{"compound": "V₃Mo₂", "space_group": "I4/mmm", "system": "using the Ti₃Mo₂ cell parameters", "method": "DFT (LDA)", "near-Fermi-level density of states (DOS, window half-width ≈ 0.2 eV) [states/eV per atom]": 1.166}
{"compound": "TiPtPd₂", "space_group": "Cmcm", "method": "SevenNet-0 (machine-learned potential)", "modulus of rigidity (Hill average) [GPa]": 34.85, "Hill-averaged Young's modulus [GPa]": 98.13, "ν_H": 0.408, "isotropic aggregate V_P [km/s]": 4.255, "polycrystalline transverse sound velocity [km/s]": 1.678, "elastic Debye temperature θ_D [K]": 228.1}
{"compound": "SrNiSi2", "space_group": "R-3m", "method": "MACE-MPA-0 (machine-learned potential)", "C44 [GPa]": 49.07, "ν_H": 0.241, "isotropic aggregate V_P [km/s]": 5.895, "polycrystalline transverse sound velocity [km/s]": 3.445, "elastic Debye temperature θ_D [K]": 425.4}
{"compound": "Cd3Hg2Zn3S8", "space_group": "P3m1", "system": "at 4.5 GPa", "method": "DFT-HSE06", "theoretical energy gap [eV]": 1.71}
{"compound": "Ca₂MgH₆", "space_group": "P3̄m1", "method": "DFT-PBEsol", "minimum optical phonon frequency ω_min at the Γ point (imaginary modes negative) [cm^-1]": -520.9, "average ε_∞": 5.573, "orientationally averaged refractive index in the long-wavelength limit": 2.361, "birefringence (n_e − n_o)": 0.044}
{"compound": "KTlPb2Br6", "space_group": "R3", "method": "DFT-PBEsol", "hole conductivity effective mass (directional harmonic mean) [m0]": 0.406, "modulus of rigidity (Hill average) [GPa]": 4.85, "Hill-averaged Young's modulus [GPa]": 13.49, "C11 [GPa]": 29.45, "C12 [GPa]": 20.44}
{"compound": "InAlP₂", "space_group": "C2/m", "method": "DFT (LDA)", "near-Fermi-level density of states (DOS, window half-width ≈ 0.4 eV) [states/eV per atom]": 0.438}
{"compound": "SO₃", "space_group": "Pnna", "method": "DFT-PBEsol", "remark": "without LO-TO splitting", "highest Γ-point phonon frequency [cm^-1]": 934}
{"compound": "rhombohedral graphite (C)", "system": "(0001) biaxial strain, ε = -3.6%", "measured": "unstrained C (R-3m): volume 8.74 Å³/atom (diffraction)", "method": "rev-vdW-DF2", "average volume per atom [Å3/atom]": 8.0}
{"compound": "SrPb₂S₃", "space_group": "P3̄m1", "method": "DFT-r2SCAN", "mass density [g cm⁻³]": 6.107, "nearest-neighbor distance averaged over all atoms [Å]": 2.998, "unit-cell parameter a [Å]": 4.247, "lattice parameter c [Å]": 10.41, "average nearest-neighbor distance at the 6-coordinate S site [Å]": 3.004}
{"compound": "La₂PtCu", "space_group": "Amm2", "system": "under biaxial strain of -3.6% in the (100) plane, other dimensions fixed", "method": "MACE-MPA-0 (machine-learned potential)", "minimum optical phonon frequency ω_min at the Γ point (imaginary modes negative) [cm^-1]": 68.50}
{"compound": "Ba₃P₆N₈O₆", "space_group": "P3̄", "method": "HSE06+BSE", "real part of the complex refractive index at 589 nm with excitonic effects": 1.977}
{"compound": "InGa₃Te₃Se", "space_group": "P3m1", "system": "(0001) biaxial strain, ε = +1.5%", "method": "PET-OMat-S+D3(BJ) (machine-learned potential)", "average volume per atom [Å3/atom]": 30.4}
{"compound": "Ta₂W₂CN₃", "space_group": "Pmm2", "method": "DFT-PBEsol", "remark": "without LO-TO splitting", "highest Γ-point phonon frequency [cm^-1]": 684}
{"compound": "Cs3RbCu2AsP", "space_group": "Pm", "method": "DFT-r2SCAN", "electron effective mass m* [m0]": 0.42}
{"compound": "CsZnTlH₄", "space_group": "I4mm", "method": "DFT-r2SCAN", "minimum optical phonon frequency ω_min at the Γ point (imaginary modes negative) [cm^-1]": -470.1}
{"compound": "NaCuHgSnSe₄", "space_group": "I4̄", "system": "under biaxial strain of +2.4% in the (110) plane, other dimensions fixed", "method": "vdW-DF-C09", "energy difference ΔE with respect to the unstrained lattice [meV atom⁻¹]": 10.08, "mean in-plane stress σ_∥ (positive = tensile) [GPa]": 2.207}
{"compound": "Cs2Cd2OSe2", "space_group": "C2/m", "method": "MACE-MPA-0 (machine-learned potential)", "modulus of rigidity (Hill average) [GPa]": 11.11, "Hill-averaged Young's modulus [GPa]": 27.61, "ν_H": 0.243, "isotropic aggregate V_P [km/s]": 2.529, "polycrystalline transverse sound velocity [km/s]": 1.474, "elastic Debye temperature θ_D [K]": 155.2}
{"compound": "V₃W", "space_group": "Fm3̄m", "method": "DFT (LDA)", "remark": "without LO-TO splitting", "highest Γ-point phonon frequency [cm^-1]": 291}
{"compound": "MgGeN₂", "space_group": "I4̄2d", "system": "under biaxial strain of -3.6% in the (110) plane, other dimensions fixed", "measured": "MgGeN2 (Pna21): band gap 4.28 eV (film, optical transmittance)", "method": "DFT-PBEsol", "theoretical E_g (direct) [eV]": 3.049}
{"compound": "CdInPS", "space_group": "R3m", "system": "-1.2% uniaxial strain along [0001]", "method": "DFT-PBEsol", "energy difference ΔE with respect to the unstrained lattice [meV atom⁻¹]": 1.201, "σ (uniaxial, tension positive) [GPa]": -1.059}
{"compound": "YScN₂", "space_group": "C2/m", "method": "BEEF-vdW", "theoretical energy gap [eV]": 0.22}
{"compound": "Mg₂CdZnSe₄", "space_group": "Pmm2", "method": "DFT-PBEsol", "remark": "doubtful", "hole conductivity effective mass (directional harmonic mean) [m0]": 0.376}
{"compound": "MgYScNi₂", "space_group": "I4̄m2", "method": "mBEEF", "remark": "doubtful: it includes the strain energy of another functional's geometry", "formation energy from the elements [eV/atom]": -0.29}